DFT results

PBEsol gives Hf3Ge3N8 [Imm2] (remark: doubtful) a formation enthalpy of -0.7 eV/atom.

Experiment gives unstrained SiC (4H, P63mc) a = 3.073, c = 10.115 Å and a density of 3.21 g/cm³. PBEsol gives 4H-carborundum [P6_3mc] (-0.5% (10-10) biaxial strain) a lattice constant c of 10.03 Å, a density of 3.243 g/cm³, a mean nearest-neighbour (NN) spacing of 1.880 Å, a min. Si–1NN distance of 1.879 Å, a longest Si–neighbour distance in the first coordination sphere of 1.888 Å and a strain perpendicular to the (10-10) plane of 0.175 %.

PBEsol predicts that GeSi5N8 [I-4] (remark: doubtful) has a directionally averaged hole effective mass (harmonic mean) of 1.372 m₀.

HSE06@PBE predicts that PbSnSeTe [R3m] (under 1 GPa) (remark: doubtful: the gap is so narrow that the bands may be crossed or inverted) has a calculated band-gap energy of 0.0 eV.

PBEsol gives Pb2ZrNbO6 [P4/mmm] (P4/mmm starting geometry) a formation enthalpy of -2.3 eV/atom.

GFN1-xTB (tight binding) gives ordered Si0.5Ge0.5 [Cm] a mean atomic volume of 25 Å3/atom.

HSE06@PBE gives Al3P2As [Imm2] (on the lattice of Ga3P2As) a calculated band-gap energy of 2.1 eV.

PBE0@PBE gives a two-dimensional crystal of molybdenum(IV) telluride (+4.8% uniaxial strain along the shortest lattice vector) a calculated band-gap energy of 2.2 eV.

GFN1-xTB (tight binding) predicts that TlGa3AlAs5 [R3m] (remark: without LO-TO splitting) has a maximum zone-center phonon frequency (no LO-TO splitting) of 323 cm^-1.

rev-vdW-DF2 predicts that B6N5Sb [R32] has a conduction-band effective mass of 0.75 m₀.

AM05 predicts that Li2AgPb [F-43m] has a D(E) averaged from about 0.2 eV below to about 0.2 eV above E_F of 0.276 states/eV per atom and a Fermi-surface average of v_F of 9.854 10⁵ m/s.

EAM (force field) predicts that Ti3Al5 [Pmmm] (-2% [100] uniaxial strain) has a strain energy of 2.455 meV per atom and a stress along the uniaxial loading direction (positive for tension) of -2.333 GPa.

When TiO2 (P42/mnm) is measured, the volume is 10.41 Å³/atom (diffraction). PW91 gives cubic titanium(IV) oxide [Fm-3m] a mean atomic volume of 9 Å3/atom.

PBEsol gives GaAl2P3 [I-4m2] (remark: doubtful) a conduction-band effective mass of 0.33 m₀.

r2SCAN gives tetragonal molybdenum(IV) oxide a net magnetic moment μ of 0.7 μ_B/atom.

Experiment gives unstrained KTaO3 (Pm-3m) a highest zone-centre phonon of 546 cm⁻¹ (single crystal, 300 K, hyper-Raman scattering). PBEsol predicts that cubic potassium metatantalate (-2.4% (001) biaxial strain) (remark: without LO-TO splitting) has a maximum zone-center phonon frequency (no LO-TO splitting) of 630 cm^-1.